Computed values

MgCuAgSiTe4 (I-4) by r²SCAN+rVV10 => V/N 29 Å3/atom
NbZr8Y7N16 (P-1) by r2SCAN meta-GGA => ρ_calc 6.70 g/cm3, energy above the convex hull of competing phases 22 meV/atom, cohesion energy 6.83 eV atom⁻¹, Fermi-level density of states 0.23 per eV per atom
CoNiCa2Si4O12 (C2), (110) surface plane by r²SCAN+U (remark: with the H2O split) => E_ads (H2O, metal/metalloid ion site) -1.37 eV, cation-site adsorption energy of H2O relative to that of NH3 -0.10 eV
W5Li7O16 (P-1) by r²SCAN+U => ΔHf -2.2 eV atom⁻¹
La2W2O9 (P-1), (100) surface by band alignment in G0W0 (on r²SCAN's bands) (remark: about 0.8 eV more on a face of like energy) => electron affinity χ of the lowest-energy surface from G_0W_0 2.76 eV
PtLa2Si (Amm2) by r2SCAN meta-GGA => V/N 26 Å3/atom
kalsilite (KAlSiO4) (P63) by r2SCAN meta-GGA => V/N 14 Å3/atom; vs lab value: volume = 14.32 Å³/atom (diffraction)
Co5Fe (P4/mmm) by r2SCAN meta-GGA => ΔHf -0.1 eV atom⁻¹
1T-germanium diiodide by rev-vdW-DF2 => V/N 36 Å3/atom; vs lab value: GeI2 (P-6m2): volume = 32.94 Å³/atom (diffraction)
CuPd2La (I4/mmm), neutral V(Cu) by r2SCAN meta-GGA => ΔM_tot per vacancy 0.00 μ_B
GaCaP (Pnma), neutral V(Ga), μ_Ga at the Ga-rich limit by r2SCAN meta-GGA => defect formation energy 0.7 eV
ZrTe3 (zirconium tritelluride) (P21/m) by vdW-DF-cx => ΔHf -0.7 eV atom⁻¹